DFT results

Crystal	Space group	System	Functional	Remark	Result	lab value
BaIn$_{2}$SiGe	I4mm	neutral barium-on-indium antisite defect (BaIn), 25 atoms per supercell, pure elements as reference	PW91	doubtful: it includes the strain energy of another functional's geometry	E$_{form}$ 0.22 eV	-
FeCoB$_{2}$	I$\bar{4}$m2	-	DFT-r2SCAN	-	theoretical band gap E$_{g}$ 0.00 eV	-
PbFI	P4/nmm	isolated sheet, 1-layer slab	HSE06@PBE	-	conduction band minimum below the vacuum level 3.99 eV	-
Ti4CN	I-4m2	-	DFT-PBEsol	-	unit-cell parameter a 4.159 Å; c 8.801 Å	-
ordered InGa$_{0.5}$Al$_{0.5}$O$_{3}$	P$\bar{6}$m2	neutral aluminum-on-indium antisite defect (AlIn), 30 atoms per supercell, pure elements as reference	PBEsol+D3(BJ)	doubtful: it includes the strain energy of another functional's geometry	E$_{form}$ -3.06 eV	-
orthorhombic MgGeN$_{2}$	-	neutral native germanium interstitial (Ge$_\text{i}$), 32-atom host supercell	HSE06@PBE	-	theoretical largest energy gap near the Fermi level 1.557 eV; theoretical ε(lowest unoccupied) − ε(highest occupied) 1.557 eV	MgGeN2 (Pna21): band gap = 4.28 eV (film, optical transmittance)
In5P4As	I-4m2	-	DFT-PBE	without LO-TO splitting	maximum zone-center phonon frequency (no LO-TO splitting) 313 cm^-1	-
Pt2LiAg3H4	C2	-	PET-OMat-S (machine-learned potential)	-	volume per atom 11.8 Å^3/atom	-
γ-HMnO2	P21/c	-	r²SCAN+rVV10	-	largest atomic spin magnetic moment 3.205 μ_B	-
α-cristobalite SiO$_{2}$(0 0 1)	-	7.0 Å slab	rigid-ion Morse (force field)	-	surface energy per unit area 2.27 J m-2	SiO2 (amorphous): mean surface energy = 0.259 J/m² (296 K, heat of solution)
Ni$_{2}$PdSb$_{4}$(0 0 1)	C2/m	15.9 Å slab	DFT-PBE	-	theoretical band gap E$_{g}$ 0.00 eV	-
V$_{6}$Bi$_{3}$Sb	R3m	-	DFT-r2SCAN	-	density 9.370 g/cc; avg. NN distance r$_{NN}$ 2.683 Å; unit-cell parameter a 5.632 Å; c 20.41 Å; average nearest-neighbor distance around Sb (CN = 6) 2.808 Å; average nearest-neighbor distance around Bi (CN = 6) 2.827 Å	-
InGa2AlO6	R3	neutral Al-on-In antisite, 40-atom cell, from the pure elements	MACE-MPA-0 (machine-learned potential)	-	E$_{form}$ -3.21 eV	-
CoAl$_{6}$(0 0 1)	C2/m	6.3 Å slab	DFT-PBEsol	-	WF 4.10 eV	-
In3AlGa2S6	-	sheet	DFT-PBEsol	doubtful	IP 6.64 eV	-
LaAlGe	-	(110) thin film, ~8 Å thick	DFT-r2SCAN	-	WF 3.59 eV	-
GeCrTe$_{3}$	R$\bar{3}$	isolated sheet, 2 ML	LDA+U	-	largest atomic spin magnetic moment 3.449 μ_B	-
ordered Hf$_{0.5}$Zr$_{0.5}$C(11$\bar{2}$0)	R$\bar{3}$m	6.6 Å slab	DFT-PBEsol	-	surface energy per unit area 3.60 J m-2	-
β-GaS	P6$_{3}$/mmc	isolated sheet, 2 ML	HSE06@PBE	-	IP 6.43 eV	GaS (P63/mmc): ionisation energy = 6.5 eV (ultraviolet photoemission in ultrahigh vacuum)
TaWMo(1 0 0)	Fmm2	7.9 Å slab	DFT-r2SCAN	doubtful: it includes the strain energy of another functional's geometry	surface energy per unit area 3.75 J m-2	-
ordered GaP$_{0.5}$As$_{0.5}$	C2/m	-	PBEsol+D3	-	volume per atom 21.6 Å^3/atom	-
zinc-blende GaP(1 1 0)	F$\bar{4}$3m	11.7 Å slab	DFT-PBE	-	conduction band minimum below the vacuum level 4.12 eV	electron affinity = 3.45 eV (single crystal, (110) face, cleaved surface, approximate preliminary value, photoemission)
ordered PdGe$_{0.5}$Si$_{0.5}$(1 0 0)	Pmn2$_{1}$	5.2 Å slab	DFT-PBEsol	-	DOS within ~0.2 eV of E$_{F}$ 0.392 states/eV per atom	-
ordered Al$_{1.5}$Ga$_{0.5}$O$_{3}$	Pm	-	DFT-PBEsol	-	average nearest-neighbor distance around Al (CN = 5) 1.878 Å; average nearest-neighbor distance around Ga (CN = 5) 2.035 Å	-
Ni$_{2}$TlS$_{2}$	I4/mmm	neutral nickel-on-sulfur antisite defect (NiS), 25 atoms per supercell, pure elements as reference	DFT-PBEsol	-	E$_{form}$ 2.31 eV	-
YPtGa$_{3}$	I$\bar{4}$m2	neutral yttrium-on-platinum antisite defect (YPt), 25 atoms per supercell, pure elements as reference	MACE-MPA-0 (machine-learned potential)	-	E$_{form}$ 2.31 eV	-
BaSnS$_{2}$	-	(010) thin film, approximately 12 Å thick, with Sr on the outermost Ba sites	DFT-PBEsol	-	avg. NN distance r$_{NN}$ 2.666 Å; vertical distance between the top and bottom atoms 8.976 Å; substituent–host NN distance in the slab 2.843 Å	-
ordered Hf$_{0.5}$Ti$_{0.5}$GaAs(1 0 0)	C2	8.9 Å slab	DFT-PBEsol	-	surface energy per unit area 1.39 J m-2	-
NbSiC$_{2}$	P$\bar{4}$m2	-	DFT-PBEsol	-	theoretical band gap E$_{g}$ 0.00 eV	-
ordered Sn$_{0.75}$Ge$_{0.25}$TeSe	-	isolated sheet	DFT-PBEsol	-	enthalpy of formation -0.11 eV atom⁻¹	-
half-Heusler TiNiSn	-	neutral tin vacancy (VSn), 24 atoms per supercell, pure elements as reference	PET-OMat-S (machine-learned potential)	-	E$_{form}$ 4.35 eV	-
V$_{2}$FePd	P4/mmm	-	PET-OMat-S (machine-learned potential)	-	enthalpy of formation -0.16 eV atom⁻¹	-